Calculated properties

Cr2(SO4)3 in R-3
functional: SCAN
calculated E_g (direct): 3.35 eV

cubic intermetallic Co2FeGa in Fm-3m
functional: r²SCAN
unit cell dimension a: 5.669 angstrom
measured: a = 5.741 Å (polycrystal, 295 K, powder X-ray diffraction)

periclase (MgO)
functional: r²SCAN0
calculated E_g (direct): 8.11 eV
measured: band gap = 7.5 eV (rocksalt, approximate value)

thortveitite-type Mn2P2O7 in C2/m
functional: HSE06+D3
remark: D3 may have made this false
calculated bandgap: 5.4 eV

rhombohedral lithium calcium osmium oxide (LiCa3OsO6) in R-3c
functional: r²SCAN0
calculated E_g (direct): 3.99 eV

monoclinic MgWO4
functional: BEEF-vdW
elastic constant C33: 265 GPa
elastic constant C44: 58.4 GPa
elastic constant C66: 31.6 GPa

orthorhombic rubidium copper chloride (Rb2CuCl4) in Cmce
functional: revTPSS
Cu spin moment: 0.56 Bohr magnetons

Y-211 (BaY2CuO5)
functional: LDA
high-frequency dielectric constant: 8.13

Y3Fe5O12 in Ia-3d
functional: BLYP
v_L: 6.70 km/s
transverse acoustic velocity: 3.60 km/s
T_D: 517 K
measured: longitudinal speed of sound = 7.193 km/s (garnet, 293 K, Hill average of single-crystal elastic constants, ultrasonic pulse), transverse speed of sound = 3.87 km/s (garnet, single crystal), Debye temperature = 562 K (garnet, from elastic constants)

BaSrTi2O6 in Fm-3m
functional: vdW-DF2
volume per atom: 13 Å3/atom

hexagonal YMnO3 in P63cm
functional: r²SCAN+U
volume per atom: 12 Å3/atom
measured: volume = 12.37 Å³/atom (180 K, diffraction)

Bi2I4O13 in P212121
functional: B3LYP
calculated E_g (direct): 4.97 eV

ZrSnS3 in Pnma
functional: B3LYP
remark: it relaxed far from the starting structure
volume per atom: 29 Å3/atom
measured: volume = 23.63 Å³/atom (295 K, diffraction)

grossite (CaAl4O7)
functional: vdW-DF-cx
E_form: -3.1 eV per atom
measured: formation enthalpy = -950.7 kcal/mol (298 K)

rhombohedral B4C
functional: r²SCAN, at 300 K with vibrations
volume per atom: 7 Å3/atom

hexagonal intermetallic CeNi2Al3 in P6/mmm
functional: r²SCANh
Ce spin moment: 0.93 Bohr magnetons

monoclinic Tl2BiP2S7 in C2/c
functional: r²SCAN+rVV10
volume per atom: 25 Å3/atom
measured: volume = 25.30 Å³/atom (175 K, diffraction)

cubic intermetallic Nb3Ir in Pm-3n
functional: LAK
v_L: 5.72 km/s
transverse acoustic velocity: 3.15 km/s
T_D: 398 K
measured: Debye temperature = 377 K (A15)

C15 ZrFe2
functional: PBEsol, Reuss's bound at 300 K, on the crystal relaxed again in that
incompressibility: 162 GPa
measured: bulk modulus = 129 GPa (polycrystal, sound velocities)

orthorhombic intermetallic GdPd in Cmcm
functional: HSE06
volume per atom: 23 Å3/atom
measured: volume = 22.41 Å³/atom (diffraction)

zincblende BP in F-43m
functional: r²SCAN
incompressibility: 169 GPa
measured: bulk modulus = 179 GPa (cubic zinc-blende, single crystal, 300 K, single-crystal synchrotron XRD in diamond anvil cell)

orthorhombic LuFeO3 in Pnma
functional: vdW-DF-cx
volume per atom: 11 Å3/atom
measured: volume = 10.94 Å³/atom (diffraction)

ZnTe in F-43m
functional: HSE06
ω_max(Γ) with LO-TO splitting: 204 cm-1
ω_LO(Γ): 204 cm-1
measured: zone-centre LO phonon = 210 cm⁻¹ (low temperature, from phonon peak separation, cathodoluminescence phonon replicas)

C1b MnPtSn
functional: PBE0
volume per atom: 20 Å3/atom
measured: volume = 20.47 Å³/atom (diffraction)